According to AM05, Nowotny–Juza LiZnP has a formation energy of -0.53 eV/atom.
As measured, GeS2 (P21/c) has a formation enthalpy of -125 kJ/mol, or -0.431 eV per atom (at 298 K, by fluorine bomb calorimetry). According to vdW-DF2, beta-GeS₂ has a formation energy of -0.32 eV/atom.
Experimentally, H1 K1 (Fm-3m) has a formation enthalpy of -14.5 kcal/mol (rock-salt, 298 K). According to rVV10, H1 K1 (Fm-3m) has a formation energy of -0.30 eV/atom.
At the r2SCAN0 level, cubic perovskite KNiF₃ shows a formation energy of -3.03 eV/atom.
As measured, Sr2TiO4 (I4/mmm) has a formation enthalpy of -2287.8 kJ/mol (tetragonal, 298 K). According to GGA-PBE, Ruddlesden-Popper Sr₂TiO₄ has a formation energy of -3.05 eV/atom.
As measured, CrO2 (P42/mnm) has a formation enthalpy of -598 kJ/mol, or -2.066 eV/atom (298 K). At the optB86b-vdW level, rutile CrO₂ (P4₂/mnm) shows a formation energy of -2.09 eV/atom.
As measured, SnS (Pnma) has a formation enthalpy of -100 kJ/mol (298 K). At the r²SCAN level, alpha-SnS (Pnma) shows a formation energy of -0.49 eV/atom.
According to revPBE+D3, Mo3 Ni2 O8 (P6₃mc) (remark: D3 may have made this false) has a formation energy of -1.41 eV/atom.
Experiment gives GdFe2 (Fd-3m) a formation enthalpy of -35 kJ/mol (at 298 K, by solution calorimetry). At the rVV10 level, C15 GdFe₂ (Fd-3m) shows a formation energy of -0.09 eV/atom.
According to r2SCANh, chalcopyrite AgAlSe₂ has a formation energy of -0.79 eV/atom.
Experimentally, KAl3(SO4)2(OH)6 (R-3m) has a formation enthalpy of -5170 kJ/mol (alunite, 298 K). According to GGA-PBEsol, KAl3(SO4)2(OH)6 (R-3m) has a formation energy of -1.93 eV/atom.
Experiment gives SnS2 (P-3m1) a formation enthalpy of -153.6 kJ/mol (hexagonal, 298.15 K). At the LAK level, 2H-SnS₂ (P-3m1) shows a formation energy of -0.42 eV/atom.
According to AM05, CdCr₂Se₄ spinel has a formation energy of -0.47 eV/atom.
Measurements on FeCr2S4 (Fd-3m) find a formation enthalpy of -488 kJ/mol, or -0.723 eV per atom (at 298 K, by galvanic cell measurements). According to B3LYP, spinel FeCr₂S₄ (Fd-3m) has a formation energy of -1.04 eV/atom.
In experiments on K2 O4 W1 (C2/m), the formation enthalpy is -1510.3 kJ/mol. At the vdW-DF2 level, K2 O4 W1 (C2/m) shows a formation energy of -2.56 eV/atom.
Experimentally, NaVO3 (C2/c) has a formation enthalpy of -1151 kJ/mol (298 K). According to r²SCAN, alpha-NaVO3 (C2/c) has a formation energy of -2.50 eV/atom.
At the revPBE level, Ce1 Cl1 Mo1 O4 (Pc) shows a formation energy of -2.35 eV/atom.
According to r²SCAN, L12 TaRh₃ has a formation energy of -0.65 eV/atom.
Experimentally, BeSO4 (I-4) has a formation enthalpy of -288.05 kcal/mol (α, 298 K). At the MACE-MPA-0 (a learned potential that was trained on PBE), at its own relaxed structure and not DFT's level, BeSO4 (I-4) shows a formation energy of -1.77 eV/atom.
Measurements on ZrNi5 (F-43m) find a formation enthalpy of -209.9 kJ/mol (powder, calorimetry). According to HSE, AuBe5-type ZrNi₅ has a formation energy of -0.32 eV/atom.
As measured, Mn3O4 (I41/amd) has a formation enthalpy of -1387.8 kJ/mol (298 K). According to optB88-vdW, tetragonal spinel Mn₃O₄ has a formation energy of -1.86 eV/atom.
Measurements on PrH2 (Fm-3m) find a formation enthalpy of -200 kJ/mol (single crystal, 298 K). According to rVV10, cubic PrH₂ has a formation energy of -0.66 eV/atom.
At the MS2 level, matlockite-type BaClF (P4/nmm) shows a formation energy of -3.40 eV/atom.
When KClO3 (P21/m) is measured, the formation enthalpy is -93.5 kcal/mol (298 K). According to HSE, monoclinic KClO3 (P21/m) has a formation energy of -0.71 eV/atom.